Simulation summary

ZnGeN₂ (R3m), shear strain of +2.25% between the [112̄0] and [11̄00] directions by revPBE+D3(BJ) (remark: without LO-TO splitting) => ω_max(Γ) 753 cm⁻¹ [observed: unstrained ZnGeN2 (Pna21): highest zone-centre phonon = 785.9 cm⁻¹ (single crystal, polarized micro-Raman)]